Q: What does vdW-DF-C09 give for triclinic AuHSe (space group P-1, #2)?
A: The E_f is 0.18 eV per atom.

Task: estimate the rev-vdW-DF2 result for orthorhombic TiSnSe4 (space group Imm2, #44).
Answer: E_f -0.67 eV per atom

Task: estimate the DFT (PBEsol) result for rhombohedral CrNiCo4Al2 (space group R-3m, #166).
Answer: magnetic moment 0.68 Bohr magnetons per atom

Task: estimate the PET-OMat-S (machine-learned potential) result for rhombohedral Hf3RuC2N2 (space group R-3m, #166).
Answer: E_f -1.03 eV per atom

Q: What does DFT (PBEsol) give for monoclinic MnPd2Co3 (space group C2/m, #12)?
A: The cell volume per atom is 12.3 Å^3/atom.

Task: estimate the PET-OMat-S (machine-learned potential) result for monoclinic Ni4PdAgIn6 (space group P2/m, #10) (remark: without LO-TO splitting).
Answer: highest optical phonon frequency at Γ 238 cm⁻¹

Q: What does SOGGA give for hexagonal WO3 (space group P6/mmm, #191)?
A: The cell volume per atom is 15.0 Å^3/atom.
When WO3 (P6/mmm) is measured, the volume is 14.99 Å³/atom (diffraction).

Task: estimate the optB88-vdW result for Nb4InAlC2 (space group P-6m2) (on the lattice of V4InAlC2).
Answer: density of states within about 0.2 eV of the Fermi energy 0.370 states/eV per atom